NiAs-type IrSn, pressurized to 3 GPa by DFT (PBEsol) -> calculated bandgap energy 0.00 eV
tetragonal AgAuCu₂In₈ intermetallic in No. 139 by MS-PBEl -> V/N 22.2 Å³ per atom
orthorhombic UAu₂ intermetallic in No. 63 by SevenNet-0 (machine-learned potential) (remark: doubtful: it relaxed to a cell whose proportions differ from the given one's by over 8%) -> V/N 22.2 Å³ per atom [observed: UAu2 (P-3m1): volume = 20.30 Å³/atom (diffraction)]
triclinic C₁₀H₆Cl₂N₂S₂ in No. 2, pressurized to 4 GPa by rVV10 -> harmonic mean of the directional hole effective masses 3.434 mₑ
trigonal SnSi₃ (tin silicide) in No. 156 by r2SCAN meta-GGA -> V/N 23.4 Å³ per atom
tetragonal LiCd₂GaSe₄ (lithium cadmium gallium selenide) in No. 121 by MACE-MPA-0+D3(BJ) (machine-learned potential) -> enthalpy of formation -0.76 eV/atom
monoclinic Sr₂Ni₂SnSi₃ (strontium nickel tin silicide) in No. 8, +1.5% [100] uniaxial strain by SG4 -> D(E) averaged from about 0.4 eV below to about 0.4 eV above EF 0.467 states/eV per atom
rocksalt copper(I) hydride by AM05 (remark: doubtful: the k-mesh, or the interpolation on it, may be too coarse) -> GH 54.75 GPa, VRH Young's modulus 147.3 GPa, single-crystal elastic constant C11 204.6 GPa, single-crystal elastic constant C12 135.3 GPa, single-crystal elastic constant C44 74.43 GPa